Calculated properties

formula & symmetry & system & measured & method & remark & result \\
\hline
hexagonal ZrBr3 & P63/mcm & - & a = 6.747, c = 6.314 Å (powder, Guinier X-ray diffraction) & PBE+D3(BJ) & - & lattice constant a 6.722 Å; c-axis lattice parameter 6.177 Å \\
monoclinic ordered In0.5Ga0.5Se & Cm & free-standing 2D crystal, number of layers: 1 & - & DFT (LDA) & - & VBM depth below vacuum 5.82 eV \\
(11-20) trigonal Ge5C surface & P3m1 & thickness t = 3.8 Å & - & DFT (r2SCAN) & - & computed minimum direct band gap 0.850 eV \\
rhombohedral ordered In0.5Ga0.5Se0.5Te0.5 & R3m & free-standing 2D crystal, 3L & - & DFT (LDA) & doubtful & EA 4.79 eV \\
(100) theta-Al2O3 surface & - & thickness t = 5.8 Å & Al2O3 (phase not stated): electron affinity = 1.92 eV & DFT-PBEsol & - & EA 2.96 eV \\
monoclinic CaY2Te3Se & Pm & - & - & DFT-PBEsol & - & longitudinal sound velocity vl (polycrystalline) 3.694 km/s; transverse sound velocity vt of the polycrystalline aggregate 2.170 km/s; Debye temperature from elastic constants 227.1 K \\
KO4Cl & Pnma & (001) surface, 10.9 Å film & bulk KO4Cl (Pnma): band gap = 6.0 eV (approximate value) & HSE06@PBE & - & computed minimum direct band gap 7.655 eV \\
Y2Ga4ScAlN8 & P3m1 & - & - & PET-MAD-S 1.6 (machine-learned potential) & - & B0 151 GPa \\
CdO & - & (110)-oriented film, ~14 Å thick & - & PBE+D2 & - & computed E_gap 0.30 eV \\
CuSn4 & Ccce & (110) surface, 11.3 Å film & - & PET-OMat-S (machine-learned potential) & - & γ_surf 0.41 J/m² \\
cubic AgPb & Pm-3m & neutral carbon interstitial, 32-atom cell, Ag-rich growth conditions & - & DFT (LDA) & doubtful: it includes the strain energy of another functional's geometry & E_form 3.88 eV \\
monoclinic ordered In0.5Ga0.25Al0.25Sb & Cm & - & - & DFT (r2SCAN) & - & closest atom–atom distance 2.655 Å \\